Computed values

Crystal	Space group	Case	Method	Remark	Result	experiment
ScGaN<sub>2</sub>	#10	+2.4% biaxial strain in the (100) plane, other dimensions held	GGA-PBEsol	-	strain energy per atom 18.76 meV per atom; average in-plane stress (σ<sub>xx</sub> + σ<sub>yy</sub>)/2 (tensile > 0) 11.46 GPa	-
Zr<sub>4</sub>CN<sub>3</sub>	#164	-	LDA	-	computed band gap 0.00 eV	-
La<sub>2</sub>Co<sub>4</sub>Sb<sub>3</sub>As	#38	-	WC	doubtful: it includes the strain energy of another functional's geometry	formation enthalpy -0.48 eV per atom	-
TaRu2Al	I-4m2	-	GGA-PBEsol	-	average volume per atom 14.5 A^3/atom	-
CdHgZn<sub>2</sub>Te<sub>4</sub>	#115	-	SevenNet-l3i5 (machine-learned potential)	-	formation enthalpy -0.39 eV per atom	-
CaGeTe<sub>2</sub>	#166	-	LDA	-	directional harmonic mean hole mass ⟨1/m<sub>h</sub>*⟩⁻¹ 0.536 mₑ; polycrystalline shear modulus in the Voigt-Reuss-Hill approximation 32.99 GPa; E<sub>Hill</sub> 81.18 GPa; elastic tensor component C<sub>11</sub> 89.57 GPa; elastic tensor component C<sub>12</sub> 20.94 GPa	-
TiRu<sub>3</sub>B	#221	-	r²SCAN+rVV10	-	computed band gap 0.00 eV	-
CaMg<sub>2</sub>Ag<sub>3</sub>	#123	-	MACE-MPA-0 (machine-learned potential)	without LO-TO splitting	highest optical phonon frequency at Γ 200 cm^-1	-
LaPd2Pt2Ag	Imm2	on the lattice of SrPd2Pt2Ag	HSEsol	-	computed band gap 0.00 eV	-
Ti<sub>2</sub>NbAl<sub>3</sub>	#164	-	r²SCAN	-	average volume per atom 16.3 A^3/atom	-
Cu<sub>2</sub>CdSnTe<sub>4</sub>	#121	+0.8% uniaxial strain along [001]	GGA-PBEsol	-	computed band gap 0.00 eV	-
Hf<sub>2</sub>VPt	#225	-	HSEsol	-	density of states within about 0.2 eV of the Fermi energy 0.806 states/eV per atom; degree of spin polarisation around E<sub>F</sub> -30.83 %; largest single-site spin moment (m<sub>max</sub>) 2.117 Bohr magnetons	-
BeMg3S2Te2	R3m	-	GGA-PBEsol	without LO-TO splitting	highest optical phonon frequency at Γ 570 cm^-1	-
Al3PAs2	I-4m2	-	GW (G0W0 from HSE06)	-	computed lowest direct bandgap 2.831 eV	-
AlAsSnSe	#156	-	rVV10	-	average volume per atom 28.0 A^3/atom	-
TiHfTaGe<sub>6</sub>	#3	-	HSE	-	computed band gap 0.00 eV	-
HfO2	Pmn21	-	GGA-PBEsol	without LO-TO splitting	highest optical phonon frequency at Γ 681 cm^-1	HfO2 (P21/c): highest zone-centre phonon 773 cm⁻¹ (Raman scattering)
Cs<sub>2</sub>CaH<sub>2</sub>F<sub>2</sub>	#139	-	r²SCAN	without LO-TO splitting	highest optical phonon frequency at Γ 928 cm^-1	-
SrH<sub>2</sub>PbO<sub>2</sub>BrCl	#8	+1% uniaxial strain along [100]	r²SCAN	-	static k value 12.4	-
BaAg2SiSe2Te2	C2	-	GGA-PBEsol	without LO-TO splitting	highest optical phonon frequency at Γ 403 cm^-1	-
LuCuOS	#129	at 5 GPa	r²SCAN	-	average volume per atom 13.9 A^3/atom	-
hexagonal gallium nitride	-	-	WC	without LO-TO splitting	highest optical phonon frequency at Γ 678 cm^-1	highest zone-centre phonon 692 cm⁻¹ (300 K, inelastic x-ray scattering)
In2AlN3	P3m1	-	HSE	-	computed lowest direct bandgap 1.413 eV	-
Hf<sub>2</sub>ZnGa	#123	-	PET-MAD-S 1.6 (machine-learned potential)	-	elastic tensor component C<sub>44</sub> 85.91 GPa; Poisson's ratio (Hill) 0.287; longitudinal wave velocity of the polycrystalline aggregate 3.971 km s⁻¹; transverse wave speed c<sub>T</sub> in a polycrystalline solid 2.170 km s⁻¹; Debye characteristic temperature from elastic data 275.6 K	-